## MoV3S8 [C2/m]
LDA results
average volume per atom: 15.3 Å³/atom

## ordered Sc0.75Ga0.25N [I4/mmm]
PBE results
incompressibility: 195 GPa

## hcp Pb
MEAM (force field) results
average volume per atom: 30.3 Å³/atom
experiment: volume 29.31 Å³/atom (diffraction)

## hexagonal-diamond Ge [P63/mmc]
PBE results
remark: without LO-TO splitting
highest Γ-point phonon frequency: 271 cm⁻¹
experiment: highest zone-centre phonon 299 cm⁻¹ (4-layer polytype, powder, Raman)